We ran hybrid DFT (HSE06) on a neutral Pb vacancy (site 2 of 3) in Pb5Sn2S7 (P-1) (28-atom cell) and found that its calculated largest energy gap near the Fermi level is 0.458 eV and its calculated HOMO-LUMO gap is 0.000 eV.

We ran hybrid DFT (HSE06) on tellurium on the bromine site (next to 2 Bi) in vacancy-ordered layered perovskite Bi2Cs3Br9 (1/18 substitution) and found that its calculated largest energy gap near the Fermi level is 1.360 eV, its calculated HOMO-LUMO gap is 0.782 eV, its total magnetic moment per cell is 1 Bohr magnetons and its maximum spin magnetic moment on a single atom is 0.590 Bohr magnetons. Measurements on undoped Bi2Cs3Br9 (P-3m1) find an optical gap of 2.66 eV (powder, diffuse reflectance).

We ran hybrid DFT (HSE06) on MgB7 (Imma) and found that its calculated largest energy gap near the Fermi level is 2.155 eV and its calculated HOMO-LUMO gap is 2.155 eV. Measurements on it find a band gap of 1.9 eV (single crystal, UV-vis spectroscopy).

We ran HISS on Ag2CdGeTe4 (I-42m) and found that its calculated largest energy gap near the Fermi level is 0.927 eV and its calculated HOMO-LUMO gap is 0.927 eV.

We ran DD-r2SCANH on a neutral sulfur monovacancy (site 2 of 3) in AlCdLa3S7 (P63) (supercell of 24 atoms) and found that its calculated largest energy gap near the Fermi level is 2.527 eV and its calculated HOMO-LUMO gap is 2.527 eV.

When a neutral Zn-on-Sn antisite in ZnSnSi2O7 (C2/c) (44-atom cell) is calculated with CAM-B3LYP, the calculated largest energy gap near the Fermi level is 4.288 eV, the calculated HOMO-LUMO gap is 3.369 eV, the total magnetic moment per cell is 2 Bohr magnetons and the maximum spin magnetic moment on a single atom is 0.435 Bohr magnetons.

When magnesium on the scandium site (site 2 of 2) in GaSc2YN4 (Pm) (1/8 substitution) is calculated with B3LYP (remark: doubtful: the moment doesn't fit the electron count, so bands are partly filled on this k-mesh), the calculated largest energy gap near the Fermi level is 2.295 eV, the calculated HOMO-LUMO gap is 0.000 eV, the total magnetic moment per cell is 0.750 Bohr magnetons and the maximum spin magnetic moment on a single atom is 0.168 Bohr magnetons.

We ran hybrid DFT (HSE06) on a neutral aluminum monovacancy in AlAuS2 (P2/c) (supercell of 32 atoms) (remark: doubtful: the moment doesn't fit the electron count, so bands are partly filled on this k-mesh) and found that its calculated largest energy gap near the Fermi level is 1.262 eV, its calculated HOMO-LUMO gap is 0.000 eV, its total magnetic moment per cell is 2 Bohr magnetons and its maximum spin magnetic moment on a single atom is 0.359 Bohr magnetons.

We ran hybrid DFT (HSE06) on Zn substituting for Li (site 2 of 3) in Li3NbO4 (P2/c) (1 in 12) and found that its calculated largest energy gap near the Fermi level is 3.079 eV, its calculated HOMO-LUMO gap is 1.363 eV, its total magnetic moment per cell is 1 Bohr magnetons and its maximum spin magnetic moment on a single atom is 0.535 Bohr magnetons.

When a neutral oxygen interstitial in ZnNa2O2 (P21/c) (supercell of 40 atoms) is calculated with DFT (LDA), the calculated largest energy gap near the Fermi level is 1.306 eV and the calculated HOMO-LUMO gap is 1.306 eV.

When SnZnO3 (Pnc2) is calculated with GW (G0W0 from PBEsol), the calculated largest energy gap near the Fermi level is 2.335 eV and the calculated HOMO-LUMO gap is 2.335 eV. Measurements on SnZnO3 (phase not stated) find a band gap of 3.5 eV (1e+20 carriers per cm³).

When lead on the cadmium site in Cd2GeAs4 (Pnma) (1/8 substitution) is calculated with r2SCANh, the calculated largest energy gap near the Fermi level is 0.532 eV and the calculated HOMO-LUMO gap is 0.532 eV.